Calculated properties

PET-MAD-S 1.6+D3(BJ) (machine-learned potential) gives ordered In₀.₅Ga₀.₅P (space group R3m) (R3m order with 12% unlike pairs) a volume of 23 Å3/atom.

MACE-MPA-0 (machine-learned potential) predicts that the W-Ir-Co compound WIr₂Co (space group Amm2) has a volume of 14 Å3/atom.

r2SCAN+rVV10 gives UCo2Ni2In (space group Imm2) a volume of 14 Å3/atom.

PET-OMat-S (machine-learned potential) predicts that the Nb-Rh compound Nb₃Rh (space group Cmcm) has a volume of 17 Å3/atom. In the lab, Nb3Rh (Pm-3n) shows a volume of 16.73 Å³/atom (diffraction).